First-principles data

| Crystal | Space group | Case | Theory | Volume [Å³/atom] | measured |
|---|---|---|---|---|---|
| K₆Na₆BiSb₃ | Cm, monoclinic | - | PET-MAD-S 1.6 (machine-learned potential) | 36.2 | - |
| Zr2NbMoS8 | Imm2 | - | r2SCAN+D3(BJ) | 20.6 | - |
| K₂SnSeTe | P2₁/m, monoclinic | +0.75% uniaxial strain along [010] | r2SCAN | 39.6 | - |
| Al2CF2 | R-3m | - | rev-vdW-DF2 | 10.7 | - |
| SrScS₂ | R3̄m, rhombohedral | - | r2SCAN | 21.8 | - |
| platinum | R3̄m, rhombohedral | - | PBEsol | 15.1 | Pt (Fm-3m): volume = 15.09 Å³/atom (diffraction) |
| BaLuP₂O₈ | P3̄m1, trigonal | +1% biaxial strain in the (0001) plane | PET-OMAD-S (machine-learned potential) | 15.6 | - |
| Ni₃Cu₇ | Cm, monoclinic | - | EAM (force field) | 11.7 | - |
| Mo₂NbW₅ | Cmmm, orthorhombic | - | r2SCAN | 16.1 | - |
| ordered YSc₀.₅In₀.₅N₂ | Pmm2, orthorhombic | - | PET-OMat-S (machine-learned potential) | 13.5 | - |
| Nb₄Cu₃ | I4/mmm, tetragonal | - | r2SCAN | 15.4 | - |
| CoPd₂ | I4/mmm, tetragonal | - | mBEEF | 13.7 | - |
| Cu₂PbSeS₂ | Cc, monoclinic | - | r2SCAN | 22.2 | - |
| Ba₄PBiS | I4mm, tetragonal | - | HSE06 | 41.6 | - |
| ordered YGa₀.₅Al₀.₅N₂ | C2/m, monoclinic | - | PBEsol | 11.5 | - |
| dipotassium pentaselenide | C2/m, monoclinic | at 4 GPa | MACE-MPA-0 (machine-learned potential) | 26.2 | - |